Simulation summary

crystal & space group & experimental value & method & cell volume per atom [Å3/atom] \\
\hline
tetragonal NbRb$_3$O$_4$ & I$\bar{4}$2m, tetragonal & - & HSE06 hybrid DFT & 25 \\
cubic SnO$_2$ & Fd$\bar{3}$m, cubic & SnO2 (P42/mnm): volume = 11.92 Å³/atom (diffraction) & DFT (PBEsol) & 15 \\